Calculated properties

BaCu2O4 [Cmmm]; DFT-r2SCAN; volume 16.4 Å³ per atom
SrZnH4 [P21/m]; DFT-PBEsol; volume 11.4 Å³ per atom
La2MgPtGe2 [P3m1]; DFT-PBE; volume 24.4 Å³ per atom
MgCrSi2O6 [C2/c]; r²SCAN+U+rVV10; volume 10.4 Å³ per atom
Ca2NiZnP2 [P-6m2]; DFT-PBE; volume 19.3 Å³ per atom
Cs2LiOsO6 [Fmm2]; DFT-r2SCAN; volume 16.7 Å³ per atom
La2FeAs4 [P21]; DFT-r2SCAN; volume 23.9 Å³ per atom
ScCd3 [Pm-3m]; DFT-r2SCAN; volume 21.4 Å³ per atom; vs expt.: ScCd3 (P63/mmc): volume = 21.05 Å³/atom (diffraction)
Ruddlesden-Popper Sr2CoO4; DFT-r2SCAN; volume 12.8 Å³ per atom
Li2AgBiI6 [C2]; r²SCAN+rVV10; volume 35.6 Å³ per atom
CsAgZrTe3 [Cmcm]; DFT-PBE; volume 34.7 Å³ per atom
ReRuSiP [P21]; DFT-r2SCAN; volume 13.6 Å³ per atom
layered Li2MnO3; r²SCAN+U; volume 8.2 Å³ per atom; vs expt.: volume = 8.32 Å³/atom (diffraction)
TbCoSi2 [Cmcm]; DFT-PBE; volume 16.4 Å³ per atom; vs expt.: volume = 16.27 Å³/atom (diffraction)
Sr3V2P2O6 [C2/m]; r²SCAN+U; volume 16.6 Å³ per atom
Ca2ScTaO6 [P21/c]; DFT-PBE; volume 12.5 Å³ per atom